DFT results

* Ni4Mn2NbTa (P4/mmm, #123), superlattice, 1/1 stacking: PET-OMat-S (machine-learned potential) formation enthalpy -0.18 eV atom⁻¹
* Pt3Al3Ti2 (R-3m, #166), superlattice, 2/2 stacking: OFR2 (remark: doubtful: it includes the strain energy of another functional's geometry) formation enthalpy -0.73 eV atom⁻¹
* ordered Ta3Al0.5Ga0.5 (Amm2, #38), superlattice, 1/1 stacking: DFT-r2SCAN D_calc 14.22 g/cm³, nearest-neighbor distance averaged over all atoms 2.775 angstrom, unit cell dimension a 4.662 angstrom, cell length b 6.211 angstrom, lattice parameter c 9.535 angstrom, mean Al–neighbor distance (12 nearest neighbors) 2.914 angstrom
* PtCoFe2 (P-6m2, #187): DFT-PBEsol unit cell dimension a 2.639 angstrom, lattice parameter c 8.188 angstrom, D_calc 12.30 g/cm³, nearest-neighbor distance averaged over all atoms 2.497 angstrom, mean Co–neighbor distance (12 nearest neighbors) 2.544 angstrom
* L12 Zn3Ti (Pm-3m, #221): DFT-PBEsol mean atomic volume 14.3 Å³/atom [experiment: volume = 15.20 Å³/atom (diffraction)]
* Te2As2S, nanosheet, bilayer, parallel stacking, Te over Te: HSE06+D3 calculated energy gap 1.19 eV
* CrMnWReTa4 (Pmm2, #25), superlattice, 3/3 stacking: DFT-HSE06 electronic density of states near the Fermi level (within about 0.4 eV) 0.470 states/eV per atom
* KRbGd2Se2S2 (Pm), 2 + 2 superlattice: LC-ωPBE (remark: doubtful: the k-points may have missed a band edge, or a crossing of bands) calculated energy gap 7.29 eV
* IrNbSi (F-43m, #216): PET-OMat-S (machine-learned potential) formation enthalpy -0.71 eV atom⁻¹
* AuCsSe (Cmcm, #63): DFT-HSE06 formation enthalpy -0.87 eV atom⁻¹
* TaNbMo6 (P4/mmm), 1 + 1 superlattice: MACE-MPA-0 (machine-learned potential) G_VRH 101.9 GPa, VRH Young's modulus 273.7 GPa, elastic tensor component C11 413.2 GPa, elastic tensor component C12 275.3 GPa, elastic tensor component C13 181.0 GPa, elastic tensor component C33 517.6 GPa
* MoNbAs2 (Imm2, #44), superlattice, 1/1 stacking: DFT-HSE06 electronic density of states near the Fermi level (within about 0.4 eV) 0.320 states/eV per atom, G_VRH 113.6 GPa, VRH Young's modulus 286.0 GPa, maximum zone-centre phonon frequency ω_max of the modelled cell 306.4 cm^-1, ν (Hill average) 0.259, longitudinal wave velocity of the polycrystalline aggregate 6.396 km/s
* Cd2Zn2SSeTe2 (P-4, #81), superlattice, 2/2 stacking: Stillinger-Weber (force field) G_VRH 29.03 GPa, VRH Young's modulus 75.37 GPa, ν (Hill average) 0.298, longitudinal wave velocity of the polycrystalline aggregate 4.284 km/s, polycrystalline transverse sound velocity 2.297 km/s, Debye temperature ΘD from the average sound velocity 253.8 K
* SnAuU (P6_3/mmc, #194): rVV10 (remark: doubtful: it includes the strain energy of another functional's geometry) formation enthalpy -0.21 eV atom⁻¹
* Sr2SiGeO6 (P4/mmm, #123), superlattice, 1/1 stacking: LC-ωPBE median photon energy of the optical transitions 18.97 eV
* Ni2CoFeMn4 (Pmmm, #47), superlattice, 1/1 stacking: PET-OMat-S (machine-learned potential) formation enthalpy 0.02 eV atom⁻¹
* monoclinic TiNi: DFT-PBEsol formation enthalpy -0.41 eV atom⁻¹ [experiment: TiNi (CsCl type, Pm-3m): formation enthalpy = -15.9 kcal/mol, or -0.345 eV/atom (298 K)]
* Y2N (P6_3mc, #186): DFT-PBEsol mean atomic volume 20.3 Å³/atom
* PtPdSi (P4/nmm, #129): DFT-HSE06 mean atomic volume 14.9 Å³/atom
* ScSF (P4/nmm, #129): DFT (LDA) (remark: doubtful: it includes the strain energy of another functional's geometry) formation enthalpy -3.11 eV atom⁻¹
* ordered Ag2In0.5Ga0.5 (C2/m, #12), superlattice, 2/2 stacking: DFT-r2SCAN mean In–neighbor distance (12 nearest neighbors) 2.962 angstrom, mean Ga–neighbor distance (12 nearest neighbors) 2.925 angstrom
* Bi2NbTaTi2 (P4mm, #99), superlattice, 1/1 stacking: rSCAN (remark: doubtful: the average over energy may be far from the value at the Fermi level itself, and can even change the other way) electronic density of states near the Fermi level (within about 0.4 eV) 0.632 states/eV per atom
* In2AuCuPt4 (P4/nmm, #129), superlattice, 2/2 stacking: DFT (LDA) (remark: doubtful: it includes the strain energy of another functional's geometry) formation enthalpy -0.29 eV atom⁻¹
* PtV2Nb2 (P2/c, #13), superlattice, 2/2 stacking: DFT-PBEsol electronic density of states near the Fermi level (within about 0.4 eV) 1.105 states/eV per atom